Co1 Fe1 Ni1 V1 (Pmmm) by r2SCAN meta-GGA (remark: doubtful) -> lowest optical phonon at the zone centre (negative if imaginary) 200.0 cm⁻¹
Al2 B1 Ga1 N4 (Imm2) by PET-OMat-S (machine-learned potential) -> lowest optical phonon at the zone centre (negative if imaginary) -88.64 cm⁻¹
Bi2 Ga3 In4 P5 (R3m) by PET-OMat-S (machine-learned potential) -> lowest optical phonon at the zone centre (negative if imaginary) -34.81 cm⁻¹
Ge2 O6 Ti1 (P$\bar{3}$1m) by DFT (PBEsol) -> lowest optical phonon at the zone centre (negative if imaginary) 154.1 cm⁻¹
As2 Co1 Rh1 (P2$_1$/m) by PET-OMat-S (machine-learned potential) -> lowest optical phonon at the zone centre (negative if imaginary) 99.50 cm⁻¹
Co4 Mn1 Pd4 (I4/mmm) by r2SCAN meta-GGA -> lowest optical phonon at the zone centre (negative if imaginary) 86.99 cm⁻¹
Hf1 Ir1 Si5 (P4/mmm) by PET-MAD-S 1.6 (machine-learned potential) -> lowest optical phonon at the zone centre (negative if imaginary) -146.0 cm⁻¹
K2CN2 (I4/mmm) by SevenNet-0 (machine-learned potential) -> lowest optical phonon at the zone centre (negative if imaginary) 66.64 cm⁻¹
H3 Li3 O3 W1 (R3) by MACE-MPA-0 (machine-learned potential) -> lowest optical phonon at the zone centre (negative if imaginary) 170.9 cm⁻¹
Ni3 V2 (Cmcm) by DFT (PBEsol) -> lowest optical phonon at the zone centre (negative if imaginary) 145.4 cm⁻¹
Ge1 N1 O2 Y1 (Imma) by SevenNet-l3i5+D3(BJ) (machine-learned potential) -> lowest optical phonon at the zone centre (negative if imaginary) -92.37 cm⁻¹
As1 Ga2 In3 P4 (I$\bar{4}$m2) by PET-OMAD-S+D3(BJ) (machine-learned potential) -> lowest optical phonon at the zone centre (negative if imaginary) 44.05 cm⁻¹
Ga2 N7 Sc3 Y2 (R3m) by MACE-MPA-0 (machine-learned potential) -> lowest optical phonon at the zone centre (negative if imaginary) 56.83 cm⁻¹
Cl3 Ge1 Rb1 (Amm2) by DFT (PBEsol) -> lowest optical phonon at the zone centre (negative if imaginary) -86.06 cm⁻¹
Ag1 As2 Cs5 (R$\bar{3}$m) by PET-OMat-S+D3(BJ) (machine-learned potential) -> lowest optical phonon at the zone centre (negative if imaginary) 30.59 cm⁻¹
Cu1 O2 Pb1 (Cmmm) by vdW-DF-cx -> lowest optical phonon at the zone centre (negative if imaginary) 41.13 cm⁻¹
C$_7$H$_8$O$_2$Te (P$\bar{1}$) by rVV10 -> lowest optical phonon at the zone centre (negative if imaginary) 29.71 cm⁻¹
Be3 Cd2 S3 Se2 (Imm2) by PET-OMAD-S (machine-learned potential) -> lowest optical phonon at the zone centre (negative if imaginary) 43.20 cm⁻¹
Fe2Mn (P-3m1) by r2SCAN meta-GGA (remark: doubtful) -> lowest optical phonon at the zone centre (negative if imaginary) 113.0 cm⁻¹
F6 Te1 (Im$\bar{3}$m), at 6 GPa by r2SCAN+D3(BJ) -> lowest optical phonon at the zone centre (negative if imaginary) -118.8 cm⁻¹
tetragonal GeO$_2$, uniaxial strain ε = +0.5% along [100] by DFT (PBEsol) -> lowest optical phonon at the zone centre (negative if imaginary) 151.9 cm⁻¹, mean electronic relative permittivity 4.409, long-wavelength refractive index (mean over directions) 2.100 [measured: unstrained GeO2 (P42/mnm): electronic permittivity 4.1 (in the basal plane); unstrained GeO2 (tetragonal, rutile, P42/mnm): refractive index 2.05]
Ag1 Al4 Pt2 Ru1 (R$\bar{3}$m) by MACE-MPA-0 (machine-learned potential) -> lowest optical phonon at the zone centre (negative if imaginary) 62.17 cm⁻¹
Cu1 F4 Pt1 (Immm) by DFT (PBEsol) -> lowest optical phonon at the zone centre (negative if imaginary) -63.00 cm⁻¹
La2 O7 Ti2 (P2$_1$) by r2SCAN+D3(BJ) -> lowest optical phonon at the zone centre (negative if imaginary) 37.41 cm⁻¹, mean electronic relative permittivity 5.197, long-wavelength refractive index (mean over directions) 2.280
Ca2 Mg1 Rh2 (Immm) by HSE06 hybrid DFT -> lowest optical phonon at the zone centre (negative if imaginary) 88.28 cm⁻¹
ordered PtSi$_{0.5}$Sn$_{0.5}$ (Fdd2) by DFT (PBEsol) -> lowest optical phonon at the zone centre (negative if imaginary) 19.10 cm⁻¹
Ca1 Cs2 Mn2 Te4 (C2/m) by PET-OMat-S (machine-learned potential) (remark: not the ground state) -> lowest optical phonon at the zone centre (negative if imaginary) 39.03 cm⁻¹
Mn1 Mo2 Zr1 (F$\bar{4}$3m) by PET-OMat-S (machine-learned potential) -> lowest optical phonon at the zone centre (negative if imaginary) 200.2 cm⁻¹
SnHBr3 (P63) by rVV10 -> lowest optical phonon at the zone centre (negative if imaginary) 35.38 cm⁻¹
In5 Pd1 (P4/mmm) by DFT-LDA -> lowest optical phonon at the zone centre (negative if imaginary) 55.64 cm⁻¹
SrMg5 (P6/mmm) by BLYP -> lowest optical phonon at the zone centre (negative if imaginary) 72.98 cm⁻¹
CoIrNiAl (Pmmm) by PET-OMat-S (machine-learned potential) -> lowest optical phonon at the zone centre (negative if imaginary) 131.5 cm⁻¹